First-principles data

Compound & Space group & Theory & Result & observed \\
\hline
TaO$_{2}$ & Immm & hybrid DFT (HSE06) & computed E$_{g}$ 1.6 eV & TaO2 (P42/mnm): band gap = 0.3 eV (film, spectroscopic ellipsometry) \\
Mo$_{3}$As$_{5}$ & C2/m & r2SCAN+rVV10 & heat of formation -0.3 eV per atom & - \\